cubic Al₃Yb (No. 221), (311) slab, 7.6 Å film
functional: HSE06
calculated band gap: 0.00 eV
experimental value: bulk Al3Yb (Pm-3m): band gap 0 eV (a metal, no gap)